Computed values

[DFT (r2SCAN)] ordered Hg0.5Cd0.5O (space group #12): theoretical band gap = 0.97 eV
[DD-r²SCANH] SO3 (space group #14): theoretical band gap = 10.23 eV
[TASK] InSiS3 (space group #162): theoretical band gap = 2.36 eV
[DD-RSH-CAM with spin-orbit coupling] HgSnS3 (space group P21/m): theoretical band gap = 1.46 eV
[hybrid DFT (HSE06)] AgIn5Te8 (space group #111): theoretical band gap = 1.09 eV [measured: band gap = 1.11 eV (optical)]
[DFT (r2SCAN)] WC-type MoC: theoretical band gap = 0.00 eV [measured: MoC (phase not stated): band gap = 0 eV (a metal, no gap)]
[r²SCAN+rVV10] AgAsSe (space group #62): theoretical band gap = 0.00 eV
[hybrid DFT (HSE06)] CuVO3 (space group C2/c): theoretical band gap = 1.90 eV